## rutile germanium dioxide (#136), under uniaxial strain of +2% in the [110] direction, other dimensions fixed
DFT (r2SCAN) results
static permittivity: 14.2
expt.: unstrained GeO2 (P42/mnm): static permittivity = 14.5 (single crystal, in the basal plane, infrared reflectance)

## LuMoN3 (#40)
DFT-PBEsol results
static permittivity: 25.5

## Cs3FO4Se (#215)
PBEsol+D4 results
static permittivity: 7.1

## Bi2KNbO6 (#12)
DFT-PBEsol results
static permittivity: 38.0